Simulation summary

With DFT-HSE06, we obtain for platinum disulfide (PtS2) in R-3m a computed band gap of 1.50 eV. Experimentally, PtS2 (P-3m1) has a band gap of 0.7 eV (powder, quoted from Hulliger).

With DFT-r2SCAN, we obtain for GaIn14Zn in Cmmm a formation energy of 0.04 eV/atom.

With DFT-r2SCAN, we obtain for CaPd5Bi2 in Immm a formation energy of -0.41 eV/atom.

With r²SCAN+SOC, we obtain for Ag2GeSe4Sn in Pmn2_1 a valence spin splitting of 7 meV, a valence spin splitting coefficient α of 0.09 eV Å and a conduction spin splitting of 34 meV.

With r²SCAN+U, we obtain for FeLi4O12W3 in P2 an electrons per atom (filled shells, Fe 3d) of 6.2, a band centre from the valence band top (filled shells, Fe 3d) of -3.45 eV, an electrons per atom (filled shells, W 5d) of 3.0, a band centre from the valence band top (filled shells, W 5d) of -5.91 eV, an electrons per atom (filled shells, O 2p) of 5.0 and a band centre from the valence band top (filled shells, O 2p) of -4.17 eV.

With DFT-HSE06, we obtain for Tl3UI2F6 in C2/m a computed least direct gap of 1.78 eV.

With DFT-r2SCAN, we obtain for AgCu4Pd4 in P-1 a colour CIELAB (L*) of 82, a colour CIELAB (a*) of 1, a colour CIELAB (b*) of 5 and a colour CIELAB (C*) of 5.

With DFT-r2SCAN, we obtain for Al4BaCoSi2 in P4/mmm a field gradient Vzz (Si) of 2.78 ×10²¹ V/m² and a field gradient's asymmetry (Si) of 0.00.

Calculations on calcium gallate (CaGa2O4) in Pbcm with DFT-r2SCAN yield a mean Bader basin volume (Ca) of 11.2 Å³, a mean Bader basin volume (Ga) of 8.6 Å³ and a mean Bader basin volume (O) of 13.5 Å³.

Calculations on BaIn2P2 in P2/m with DFT-HSE06 yield a computed band gap of 1.19 eV.

Calculations on Zr3Ir2Zn3 in P-62m with DFT-r2SCAN yield a wavelength (dip in reflectance) of 560 nm and a reflectance (dip in reflectance) of 52 %.

Calculations on Ge2NOSr6 in Fm-3m with r²SCAN+rVV10 yield a magnetic moment of 0.00 μB/atom.

Calculations on Ca3Rh4Sn2 in C2/m with DFT-r2SCAN yield an elastic constant (C44) of 33.2 GPa, an elastic constant (C55) of 27.1 GPa, an elastic constant (C66) of 25.3 GPa, an elastic constant (C15) of 0.7 GPa, an elastic constant (C25) of 8.3 GPa and an elastic constant (C35) of 17.6 GPa.

Calculations on La4Cu2Au5 in P2/m with DFT-r2SCAN yield a reflectance (450 nm) of 40 %, a reflectance (550 nm) of 51 %, a reflectance (633 nm) of 59 % and a reflectance (650 nm) of 61 %.

Calculations on CaF4Pd in I-4m2 with DFT-r2SCAN yield a volume of 14.5 Å³/atom.

Calculations on Np2Rb3Se6Zr in C2/m with r²SCAN+rVV10 yield a states at the Fermi level of 0.25 per eV per atom.